Calculated properties

| compound | space group | system | theory | computed bandgap [eV] | experiment |
|---|---|---|---|---|---|
| ordered RuNiGe<sub>0.5</sub>Si<sub>0.5</sub> | P4mm | - | HSE06 | 0.00 | - |
| ordered InCl<sub>0.4</sub>Br<sub>0.6</sub> | C2/m | - | DD-r2SCANH | 2.22 | - |
| strontium thioaluminate | Cccm | - | HSE12 | 5.33 | - |
| double perovskite barium zinc tungstate | - | +3.6% (110) biaxial strain, out-of-plane dimension fixed | HSE06 | 4.41 | - |
| AuGaS2 | R-3m | - | PBEsol | 0.52 | - |
| HfAl<sub>2</sub> | Cmmm | - | HSE06 | 0.00 | - |
| Mg<sub>3</sub>Y<sub>2</sub>Hf | P4/mmm | - | HSE06 | 0.00 | - |
| ordered Ga<sub>0.4</sub>Al<sub>0.6</sub>P | R3m | 4 GPa | mTASK | 2.44 | - |
| Y2CoGa3 | Cm | on the lattice of Y2CoSn3 | PBEsol | 0.00 | - |
| Cr<sub>4</sub>NiGaS<sub>8</sub> | F-43m | - | LDA | 0.00 | - |
| ScInN2 | R-3m | +1.6% biaxial strain in the (0001) plane | mTASK | 2.95 | - |
| Ag<sub>3</sub>InSnBi | R3 | - | HSE06 | 0.00 | - |
| TiCoAl | I4mm | - | HSE06 | 0.00 | - |
| Ni<sub>2</sub>Te | Cmcm | - | HSEsol | 0.00 | - |
| BeZn<sub>2</sub>Te<sub>3</sub> | P3m1 | 1.5 GPa | HSE06 | 2.71 | - |
| Co<sub>4</sub>Pt | I4/m | - | GAM | 0.00 | - |
| Sr<sub>2</sub>Au | Fm-3m | - | r2SCAN | 0.00 | - |
| CaAg<sub>2</sub>SiTe<sub>4</sub> | I-42m | - | r2SCAN | 1.49 | - |
| theta-alumina | C2/m | - | r2SCANh | 6.46 | band gap = 7.4 eV (θ) |
| B19 VPt | - | under uniaxial strain of +1.6% in the [010] direction, other dimensions fixed | HSE06 | 0.00 | - |
| ordered Mg<sub>0.4</sub>Cd<sub>0.6</sub>O | I4/mmm | - | SCAN | 0.61 | - |
| MgHfF<sub>6</sub> | R-3 | keeping the MgTiF<sub>6</sub> lattice | HSE06 | 10.05 | - |
| Ba2WAlO6 | Fm-3m | - | r2SCAN | 0.00 | - |
| HfSnO<sub>4</sub> | I4<sub>1</sub>/amd | - | HSE06 | 4.24 | - |
| Sr2Cu2SSeF2 | P4mm | - | r2SCAN | 1.89 | - |
| Cu<sub>2</sub>In<sub>2</sub>Sn | P-3m1 | keeping the Rh<sub>2</sub>In<sub>2</sub>Sn lattice | HSE06 | 0.00 | - |
| magnesium metasilicate | R32 | 8 GPa | DD-RSH-CAM | 9.78 | MgSiO3 (enstatite, Pbca) at ambient pressure: band gap = 8.8 eV (300 K, normal-incidence specular reflectance) |
| CaVZnF<sub>6</sub> | P312 | +3.6% (0001) biaxial strain, out-of-plane dimension fixed | LDA+U | 1.59 | - |
| InMgF3 | Pm-3m | - | r2SCAN | 3.13 | - |
| Al<sub>2</sub>BP<sub>3</sub> | I-4m2 | - | HSE06@PBE | 1.61 | - |
| CaHgCl<sub>2</sub> | R-3m | - | WC | 3.18 | - |
| kesterite AgCuZnSnSe<sub>4</sub> | - | - | TASK | 0.47 | AgCuZnSnSe4 (alloy, I-4): band gap = 1.12 eV (film) |